Simulation summary

molybdenum telluride MoTe2, atomically thin sheet, biaxial in-plane strain ε = +0.8%
functional: DFT-r2SCAN
density of states within about 0.2 eV of the Fermi level: 0.145 states/eV per atom
energy relative to the unstrained cell: 1.614 meV/atom
mean in-plane stress, positive in tension: 0.957 N/m

Ti2WAl2 intermetallic (C2/m), (001) biaxial strain, ε = +1.2%
functional: rMS-RPBEl
density of states within about 0.2 eV of the Fermi level: 0.730 states/eV per atom

lanthanum palladium silicide LaPdSi2 (Cmcm), (001) biaxial strain, ε = +0.75%
functional: HISS+SOC
remark: doubtful: the k-mesh, or the interpolation on it, may be too coarse
density of states within about 0.2 eV of the Fermi level: 0.322 states/eV per atom

MnGaAl2 intermetallic (I4/mmm)
functional: DFT-r2SCAN
density of states within about 0.2 eV of the Fermi level: 0.299 states/eV per atom
mean Fermi velocity: 4.360 10⁵ m/s
spin polarisation near the Fermi level: 45.10 %
largest spin moment on one atom: 2.369 μB
orbital moment of the most magnetic element: 0.008 μB

hafnium nickel germanide HfNiGe2 (Pmn2_1), (100) biaxial strain, ε = +3%
functional: DFT-PBEsol
density of states within about 0.2 eV of the Fermi level: 0.412 states/eV per atom
energy relative to the unstrained cell: 15.05 meV/atom
mean in-plane stress, positive in tension: 4.988 GPa

Fe5Pt3 intermetallic (I-4m2), external pressure of 6 GPa
functional: DFT-r2SCAN
density of states within about 0.2 eV of the Fermi level: 0.703 states/eV per atom
spin polarisation near the Fermi level: -72.43 %
largest spin moment on one atom: 3.124 μB

gupeiite (Fe3Si), uniaxial [001] strain of +1.2%
functional: DFT-HSE06
density of states within about 0.2 eV of the Fermi level: 0.499 states/eV per atom
spin polarisation near the Fermi level: -52.87 %
largest spin moment on one atom: 2.885 μB
lab value: unstrained Fe3Si (Fm-3m): ordered moment 2.2 μB (for Fe)

MgMn2HgSTe3 (Pm)
functional: DFT-PBEsol
remark: not the ground state
density of states within about 0.2 eV of the Fermi level: 0.145 states/eV per atom
spin polarisation near the Fermi level: 1.41 %
largest spin moment on one atom: 4.219 μB